First-principles data

| Formula | Space group | System | observed | Functional | Remark | Result |
|---|---|---|---|---|---|---|
| cubic HfAuIn | F-43m | -1% biaxial strain in the (001) plane | - | MS2 | - | calculated smallest direct gap 0.732 eV |
| tetragonal ZnP2 | I4_122 | - | - | DFT (PBEsol) | - | mean electron mass 0.26 electron masses |
| monoclinic BaC2 | C2/m | on the lattice of CaC2 | unstrained BaC2 (I4/mmm): highest zone-centre phonon = 1831 cm⁻¹ (powder, Raman) | r2SCAN meta-GGA | doubtful: a control may not isolate what it is meant to, or may not be quite as described; without LO-TO splitting | top optical phonon 1996 cm⁻¹ |
| orthorhombic Ir2B | Pnnm | - | - | HSE06 hybrid DFT | without LO-TO splitting | top optical phonon 639 cm⁻¹ |
| orthorhombic Mo2Cu3Ag3 | Amm2 | on the lattice of Mo2Ru3Ag3 | - | HSE06 hybrid DFT | - | calculated band gap 0.00 eV |
| tetragonal Ir5Pt3 | P4/mmm | - | - | DFT-LDA | - | volume 14.3 Å³ per atom |
| 1T-VSe2 | - | +2% uniaxial strain along [0001] | - | r2SCAN+D3(BJ) | - | density of states within about 0.2 eV of the Fermi level 0.515 states/eV per atom; mean Fermi velocity 1.760 10⁵ m/s; spin polarisation near the Fermi level 83.96 %; largest spin moment on one atom 1.304 μB; energy relative to the unstrained cell 0.866 meV/atom; uniaxial stress, positive in tension 0.657 GPa |
| In5AlAs6 | Pmm2 | - | - | optB88-vdW | doubtful: it includes the strain energy of another functional's geometry | energy of formation -0.29 eV per atom |
| 2H-WSe2 | - | +4.5% shear strain between [1-100] and [11-20] | unstrained WSe2 (P63/mmc): highest zone-centre phonon = 310 cm⁻¹ (resonant Raman scattering) | SevenNet-l3i5+D3(BJ) (machine-learned potential) | without LO-TO splitting | top optical phonon 310 cm⁻¹ |
| rhombohedral AgGeP | R3m | on the lattice of AgSiP | - | HSE06 hybrid DFT | without LO-TO splitting | top optical phonon 460 cm⁻¹ |
| Na6OSe2 | P-3m1 | - | - | r2SCAN+D4 | - | lowest optical phonon at the zone centre (negative if imaginary) -59.62 cm⁻¹; mean electronic relative permittivity 3.853; long-wavelength refractive index (mean over directions) 1.963; birefringence (extraordinary less ordinary index) 0.024 |
| trigonal Ni2In3 | P-3m1 | -1% biaxial strain in the (11-20) plane | unstrained Ni2In3 (P-3m1): volume = 17.65 Å³/atom (diffraction) | DFT (PBEsol) | - | volume 17.1 Å³ per atom |
| InGa4PBi4 | R3m | - | - | optB88-vdW | - | density of states within about 0.2 eV of the Fermi level 0.147 states/eV per atom |
| wolframite-type GaTaO4 | - | -1.2% biaxial strain in the (001) plane | - | DFT (PBEsol) | - | lowest optical phonon at the zone centre (negative if imaginary) 114.4 cm⁻¹ |
| SnTe | P3m1 | - | - | r2SCAN+rVV10 | - | density of states within about 0.4 eV of the Fermi level 0.116 states/eV per atom; highest zone-centre vibration of the computed cell 162.2 cm⁻¹ |
| tetragonal Ca2RhN2 | I4/mmm | - | - | DFT (PBEsol) | - | volume 15.4 Å³ per atom |
| MgCd2WN4 | I-42m | - | - | G0W0+BSE | - | refractive index at 589 nm with excitons 2.779 |
| tetragonal Ti3ReAu2 | P4/mmm | - | - | r2SCAN meta-GGA | - | energy of formation -0.49 eV per atom |
| rhombohedral RbLiBr2 | R-3m | - | RbLiBr2 (Cmcm): volume = 31.56 Å³/atom (diffraction) | HSE06 hybrid DFT | - | volume 30.2 Å³ per atom |
| wurtzite ZnTe | P63mc | +3.38% shear strain between [0001] and [1-100] | unstrained ZnTe (F-43m): highest zone-centre phonon = 176.8 cm⁻¹ (inelastic neutron scattering at room temperature) | DFT (PBEsol) | without LO-TO splitting | top optical phonon 184 cm⁻¹ |
| orthorhombic MoCo2 | Immm | +3% biaxial strain in the (001) plane | - | r2SCAN meta-GGA | - | lowest optical phonon at the zone centre (negative if imaginary) 138.9 cm⁻¹ |
| TlInCl3 | R3 | - | - | DFT (PBEsol) | - | mean electronic relative permittivity 4.288; long-wavelength refractive index (mean over directions) 2.071 |
| Sr2OIBr | Ima2 | - | - | HSE06 hybrid DFT | - | calculated smallest direct gap 4.700 eV |
| tetragonal ScRuGa5 | P4/mmm | - | - | DFT (PBEsol) | without LO-TO splitting | top optical phonon 277 cm⁻¹ |